First-principles data

* tetragonal NaLaVO₄ (P4/nmm, #129), -2.25% uniaxial strain along [001]: TM (remark: not the ground state) maximum site-projected spin moment 0.925 μB
* tetragonal V₂SiO₅ (I4₁/amd, #141), -3% uniaxial strain along [001]: r2SCAN maximum site-projected spin moment 1.674 μB, energy difference ΔE with respect to the unstrained lattice 5.996 meV per atom, longitudinal stress in uniaxial tension (+) or compression (−) -5.675 GPa
* tetragonal CuAgMnSnSe₄ (I4̄, #82): HSE06 maximum site-projected spin moment 4.528 μB
* rhombohedral NiRhF₆ (R3̄, #148), +1.2% biaxial strain in the (0001) plane: MS0 maximum site-projected spin moment 1.794 μB
* Cu3Nb2O8 (P-1): r2SCAN (remark: not the ground state) maximum site-projected spin moment 0.681 μB [observed: ordered moment = 0.89 μB (triclinic, polar helicoidal magnetic phase, powder, for Cu, 1.6 K)]
* CaMnCr4Se8 (F-43m), +1% uniaxial strain along [111], other dimensions held: r2SCAN maximum site-projected spin moment 4.454 μB, energy difference ΔE with respect to the unstrained lattice 0.748 meV per atom, longitudinal stress in uniaxial tension (+) or compression (−) 1.022 GPa
* trigonal InMnVBr₆ (P312, #149): PBEsol (remark: doubtful) maximum site-projected spin moment 4.358 μB
* rhombohedral Ce₆IrO₁₂ (R3̄, #148): PBEsol+SOC maximum site-projected spin moment 0.437 μB, magnitude of the largest atomic orbital magnetic moment 0.556 μB
* rhombohedral MnTiF₆ (R3̄, #148): r2SCAN maximum site-projected spin moment 4.392 μB
* cubic CoPt₃ (Pm3̄m, #221): r2SCAN maximum site-projected spin moment 2.259 μB [observed: ordered moment = 1.64 μB (L1_2 ordered, for Co, bulk, chemically ordered, polarized neutron scattering)]
* CoSnF6 (R-3): SCAN+rVV10 maximum site-projected spin moment 2.766 μB
* CdI2-type VI2 (P-3m1): GAM maximum site-projected spin moment 2.803 μB
* rhombohedral La₆IrO₁₂ (R3̄, #148), +1.6% uniaxial strain along [0001]: AM05 maximum site-projected spin moment 1.523 μB
* α-MoCl₃: rVV10 maximum site-projected spin moment 1.399 μB
* monoclinic Re₃S₃SeTe₂ (Cm, #8): HSE06+D3(BJ) maximum site-projected spin moment 0.531 μB
* monoclinic Sc₂MnNbO₇ (Cm, #8): vdW-DF-cx maximum site-projected spin moment 3.417 μB
* monoclinic FeC₂N₂S₂ (C2/m, #12), +1.5% uniaxial strain along [100]: HISS (remark: not the ground state) maximum site-projected spin moment 3.505 μB [observed: unstrained FeC2N2S2 (C2/m): ordered moment = 4.95 μB (for Fe, 10 K, neutron powder diffraction)]
* Mg3Sc4Rh (P4/mmm): r²SCAN+rVV10 (remark: doubtful) maximum site-projected spin moment 0.244 μB
* monoclinic BaCoSO (P2₁/m, #11): r²SCAN+rVV10 maximum site-projected spin moment 2.302 μB [observed: BaCoSO (Cmcm): ordered moment = 2.75 μB (for Co, at 3.5 K, by neutron diffraction, on a powder)]
* rhombohedral LaLuFe₂O₆ (R32, #155): LAK maximum site-projected spin moment 4.193 μB
* trigonal BaFeAsO₆ (P312, #149), on the lattice of BaRuAsO6: PBEsol maximum site-projected spin moment 2.240 μB
* tetragonal Rb₂MnI₄ (I4/mmm, #139), -1.5% biaxial strain in the (001) plane: LDA maximum site-projected spin moment 4.626 μB
* tetragonal MnGa₂S₄ (I4̄, #82), +1.5% biaxial strain in the (001) plane: rVV10+U maximum site-projected spin moment 4.527 μB
* Au2MnGeS4 (I-4), on the lattice of Ag2MnGeS4: HSE06 maximum site-projected spin moment 4.485 μB